Be2 C1 Ca1 S1 [No. 156], +3.6% biaxial strain in the (0001) plane by PBE0@PBE => calculated minimum direct band gap 4.174 eV
HgHfNSb [P3m1] by PBE => formation energy 0.2 eV atom⁻¹
Ge2 Nb1 O8 Sc1 [No. 82], +2% uniaxial strain along [001] by PBEsol (remark: doubtful) => harmonic mean of the directional hole effective masses 1.481 m_e
CdMnTe2 [Cm] by PBEsol => magnetization M 0.0 μB per atom
silica [No. 1], +1% biaxial strain in the (001) plane, other dimensions held by PBE+D4 => calculated minimum direct band gap 5.575 eV; vs measured: unstrained SiO2 (P42/mnm): optical gap = 8.75 eV (single crystal, 290 K, optical absorption threshold)
HfZr3O8 [C222], +0.75% biaxial strain in the (001) plane by PBE => calculated band-gap energy 4.0 eV
ZrSiC2 [P3m1] by r²SCAN+D3(BJ)-ATM => electron effective mass m* 0.75 m_e
weberite-type Ag₂NiAlF₇ by PBE+U => cell length a 7.302 angstrom, unit-cell parameter b 10.19 angstrom, c 7.741 angstrom; vs measured: a = 7.21, b = 10.139, c = 7.564 Å (powder, on the paper's own axes)
ordered Hf₀.₅Zr₀.₅Cl₄ [No. 3], at 8 GPa by vdW-DF-cx => calculated minimum direct band gap 2.845 eV
zinc metastannate [No. 62] by PBEsol => V/N 11 Å³/atom
HfSn2GeO8 [Pmmm], -0.8% biaxial strain in the (100) plane by LDA => calculated minimum direct band gap 1.230 eV
Hf5 N6 Nb1 [No. 164], +1% biaxial strain in the (0001) plane by r²SCAN => V/N 11 Å³/atom
hcp Ag [P63/mmc], +1.2% biaxial strain in the (10-10) plane by EAM (force field) => energy difference ΔE with respect to the unstrained lattice 2.176 meV per atom, ⟨σ_∥⟩ (tension positive) 1.706 GPa
ordered Sr₀.₅Ca₀.₅SnO₃ [No. 123] by r²SCAN => V/N 13 Å³/atom
gallium selenide, nanosheet, +0.75% biaxial strain in its plane by vdW-DF2 => energy difference ΔE with respect to the unstrained lattice 0.812 meV per atom, average in-plane stress σ_2D (+ tensile, − compressive) 0.535 N/m
Ba1 Bi2 Mn2 [No. 139] by SCAN (remark: not the ground state) => calculated band-gap energy 0.0 eV